When Os4AlGaO8 [F-43m] is calculated with LDA+U, the net spin moment is 0.15 μB/atom.
When VFeMn2O6 [P4/mmm] is calculated with PBEsol, the net spin moment is 1.25 μB/atom.
When FeBiO3 [R3c] (magnetic ordering: ferromagnetic) is calculated with PBEsol, the net spin moment is 0.64 μB/atom. As measured, FeBiO3 (perovskite) has a saturation moment per atom of 0.01 μB (in a saturating field, 5 K, weak ferromagnetism of canted antiferromagnet, epitaxial film, SQUID magnetometry).
When V2TiNaO6 [Cm] is calculated with PBEsol, the net spin moment is 0.30 μB/atom.
When MnCsI3 [P6_3/mmc] (biaxial ε∥ = +3%, (0001) plane) is calculated with revTPSS, the net spin moment is 0.00 μB/atom.
When NiPtCoMn [Pmm2] (biaxial ε∥ = +1%, (100) plane) is calculated with TPSS, the net spin moment is 1.55 μB/atom.
We ran HSE06 on a two-dimensional structure of H2MnO2 and found that its net spin moment is 1.00 μB/atom.
When SrB2VO6 [R-3] is calculated with r2SCAN, the net spin moment is 0.10 μB/atom.
We ran PBEsol on VLi2Se2 [P-4m2] (ferromagnetic (001) planes stacked antiferromagnetically) and found that its net spin moment is 0.00 μB/atom.
We ran WC on Co3Pt2Pd3 [P4mm] and found that its net spin moment is 0.88 μB/atom.
We ran revPBE on VFeO3 [R3] and found that its net spin moment is 0.00 μB/atom. As measured, VFeO3 (phase not stated) has a saturation moment per atom of 0.03 μB (4.2 K, at 11 kG, weak net moment, vibrating coil magnetometer).
We ran r2SCAN on Nb5Mn5Si6 [P31m] and found that its net spin moment is 0.83 μB/atom.
When FeCrCN [P3m1] (under biaxial strain of -2.4% in the (0001) plane, other dimensions fixed) is calculated with LDA, the net spin moment is 0.53 μB/atom.
We ran PBE on Al3Ir2Mn3 [P-6m2] (+2% strain along [0001], no Poisson relaxation) and found that its net spin moment is 1.28 μB/atom.
We ran PBEsol on Ba2FeMoSe6 [I4/m] (remark: doubtful) and found that its net spin moment is 0.19 μB/atom.
We ran PBE+U on VWGdO6 [P-31c] and found that its net spin moment is 1.00 μB/atom.
When Ba2RuTaO6 [Fm-3m] (+3% uniaxial strain along [001]) is calculated with PBEsol, the net spin moment is 0.10 μB/atom.
When CsCl-type HgMn [Pm-3m] (-0.5% uniaxial strain along [001]) is calculated with PBEsol, the net spin moment is 0.00 μB/atom.
When Mn2CaSb2 [P-3m1] (at 4 GPa) is calculated with PBE, the net spin moment is 0.00 μB/atom.
We ran PBE+U on Cr2GeO5 [Cmc2_1] and found that its net spin moment is 0.75 μB/atom.
When VAuO2 [R-3m] (+2.25% uniaxial strain parallel to [0001]) is calculated with PBE+D3(BJ), the net spin moment is 0.25 μB/atom.
When SnCoCu2S4 [Fmm2] (+3% uniaxial strain parallel to [010]) is calculated with r2SCAN, the net spin moment is 0.00 μB/atom.
When FeNaO2 [C2/m] (biaxial ε∥ = -1%, (100) plane) is calculated with WC+U, the net spin moment is 0.00 μB/atom. Measurements on unstrained FeNaO2 (R-3m) find a saturation moment per atom of 1.25 μB (in a saturating field, pulsed-field magnetization to 25 T).
When Mn5CdSe6 [C2/m] is calculated with LDA (remark: not the ground state), the net spin moment is 1.81 μB/atom.